First-principles data

[HSE06] Cu2CdSnSe3Te (space group Cm): atomic volume = 26 Å^3/atom
[PBEsol] TiIr (space group Cmmm): atomic volume = 15 Å^3/atom [experiment: TiIr (P4/mmm): volume = 14.74 Å³/atom (diffraction)]
[MACE-MPA-0 (machine-learned potential)] InPdCu2Sn8 (space group I4/mmm): atomic volume = 25 Å^3/atom
[rVV10] iodine trichloride (space group P-1): atomic volume = 30 Å^3/atom [experiment: volume = 29.24 Å³/atom (123 K, diffraction)]
[HSE06+D3(BJ)] V8TeSe3 (space group I4mm): atomic volume = 15 Å^3/atom
[HSE06] PbSnTe2 (space group R3m), -1.2% [1-100] uniaxial strain: atomic volume = 35 Å^3/atom
[r2SCAN] NiPdSi4 (space group P4/mmm): atomic volume = 14 Å^3/atom
[r2SCAN+SOC] TaNbW2 (space group P2/m): atomic volume = 17 Å^3/atom
[r2SCAN] Sn5C (space group P3m1): atomic volume = 29 Å^3/atom
[PET-OMat-S (machine-learned potential)] MnZnO2 (space group P-4m2): atomic volume = 13 Å^3/atom
[r2SCAN+D3(BJ)] ε-indium monoselenide (space group P-6m2): atomic volume = 30 Å^3/atom
[r2SCAN] CaSc2Ni3 (space group P4/mmm): atomic volume = 17 Å^3/atom
[PBEsol+D3(BJ)] K2ClBr (space group R-3m): atomic volume = 31 Å^3/atom
[r2SCAN] YVO4 (space group I41/amd), +0.5% uniaxial strain along [001]: atomic volume = 13 Å^3/atom [experiment: unstrained YVO4 (I41/amd): volume = 13.28 Å³/atom (diffraction)]
[optB86b-vdW] Ta2W2Mo (space group I4mm): atomic volume = 17 Å^3/atom
[PET-OMat-S (machine-learned potential)] PtAu2Zn (space group Cmm2): atomic volume = 16 Å^3/atom
[HSE06] CdZn3SeTeS2 (space group Amm2): atomic volume = 24 Å^3/atom
[SOGGA] K2AcLaS4 (space group P2/m): atomic volume = 29 Å^3/atom
[vdW-DF-cx] CdAl4P4Se (space group R3m): atomic volume = 22 Å^3/atom
[r2SCAN] Sn3Si2Ge (space group Cm): atomic volume = 28 Å^3/atom
[r2SCAN+rVV10] AgSnSb (space group F-43m), +0.75% [001] uniaxial strain: atomic volume = 26 Å^3/atom
[AM05] Ge3Si6C (space group Cm): atomic volume = 19 Å^3/atom
[HISS] Pd4Ag (space group R-3m): atomic volume = 15 Å^3/atom
[Tersoff (force field)] Si7C (space group P-4m2): atomic volume = 17 Å^3/atom